Calculated properties

Formula; Space group; Case; Method; Remark; Result; experimental value
NaFeTc2O6; No. 146; -; r²SCAN+U; -; "largest atomic moment 3.89 μB; magnetisation 0.53 T"; -
YMnRh2; No. 225; -; r2SCAN meta-GGA; -; volume 16.9 Å³/atom; -
C3H4O2Se; P1; -; r²SCAN+D4; -; volume 10.6 Å³/atom; -
Cs2MoF6; No. 139; -; r²SCAN+U; -; net moment 0.22 μB/atom; -
YBS3; No. 167; -; r2SCAN meta-GGA; -; energy of formation -1.38 eV/atom; -
CsK4AuSn4; No. 82; -; r2SCAN meta-GGA; -; "density 3.86 g/cm³; energy above competing phases 32 meV/atom; cohesive energy 2.39 eV/atom"; -
RbAuF4; No. 140; -; G0W0 with spin-orbit coupling; -; calculated band gap 6.96 eV; -
RbGa3; No. 119; -; r2SCAN meta-GGA; -; "density 4.95 g/cm³; energy above competing phases -49 meV/atom; cohesive energy 2.54 eV/atom"; -
LuPS4; No. 14; -; r²SCAN+rVV10; -; "density 4.04 g/cm³; energy above competing phases -73 meV/atom; cohesive energy 4.58 eV/atom"; -
Cs3NiCl5; No. 140; -; r²SCAN+U+rVV10; -; energy of formation -1.82 eV/atom; -
CsCu2I3; No. 63; -; r2SCAN meta-GGA; -; net moment 0.00 μB/atom; -
Ca7Zr3Sb2O18; No. 1; -; r²SCANh; -; volume 12.8 Å³/atom; -
Cs2AgSbCl6 double perovskite; -; -; HSE06, on r²SCAN+rVV10's cells; -; HSE06 gap's slope with pressure -82.3 meV per GPa; -
V3S4; No. 12; double counting: fixed, kelvin: 600; PBEsol+DMFT at 600 K with a fixed double counting, paramagnetic; -; "paramagnet's gap by DMFT 0.0 eV; paramagnet's largest lasting local moment along one axis by DMFT 2.2 μB; largest instantaneous local moment along one axis by DMFT 2.60 μB"; -
CaAuAs; No. 194; -; r2SCAN meta-GGA; -; "density 7.71 g/cm³; energy above competing phases -124 meV/atom; cohesive energy 3.78 eV/atom; states at Fermi level 0.03 per eV per atom"; -
Li4Pd2PbGe; No. 122; -; r2SCAN meta-GGA; -; volume 15.3 Å³/atom; -
RbGeH3; P21/m; -; derived from G0W0 with the Bethe-Salpeter equation (from r²SCAN); -; calculated mismatch between the optical gap and 3.9 eV 0.04 eV; -
GdB2C2; No. 127; -; r2SCAN meta-GGA; -; volume 10.5 Å³/atom; -
NiZr4S8; No. 12; -; r2SCAN meta-GGA; -; calculated band gap 0.00 eV; -
Cr(SO4)(OH); No. 9; -; DFT (PBE); -; "density 3.14 g/cm³; energy above competing phases -1 meV/atom; cohesive energy 4.59 eV/atom"; -
FeSb; No. 63; -; r2SCAN meta-GGA; -; volume 18.5 Å³/atom; -
H3P3O2Cl8; No. 1; -; r²SCAN+D4; -; net moment 0.00 μB/atom; -
half-Heusler VNiSb; -; -; r²SCAN+rVV10; -; "largest atomic moment 1.88 μB; magnetisation 0.47 T; size of the spin polarisation at Fermi level 100 %; lead of parallel spins over the best other order 47 meV per magnetic atom"; -
BaRe2C2; No. 139; -; r2SCAN meta-GGA; -; net moment 0.00 μB/atom; -
Ca7La; No. 229; -; r2SCAN meta-GGA; -; net moment 0.00 μB/atom; -
PrBS3; No. 2; -; HSE06 hybrid DFT; 4f levels left out; calculated band gap 3.16 eV; -
ReNi2Ir3; No. 189; -; r2SCAN meta-GGA; -; "density 18.55 g/cm³; cohesive energy 6.42 eV/atom; states at Fermi level 1.04 per eV per atom"; -
Ba2ThSnO6; No. 148; spin polarisation off; r2SCAN meta-GGA; -; "density 7.38 g/cm³; cohesive energy 6.09 eV/atom"; -
Ni2BeGe; No. 225; -; r2SCAN meta-GGA; -; net moment 0.00 μB/atom; -
YNbO4; No. 141; -; a learned potential, at 300 K with vibrations, on a structure that the potential relaxed and DFT didn't; -; volume at 300 K with vibrations by a learned potential 14.49 Å³ per atom; YNbO4 (C2/c): volume 12.36 Å³/atom (diffraction)
LiFe4Al8; No. 139; -; r2SCAN meta-GGA; -; calculated band gap 0.00 eV; -
Mn4Co4N; I4/mmm; -; r2SCAN meta-GGA; -; volume 11.2 Å³/atom; -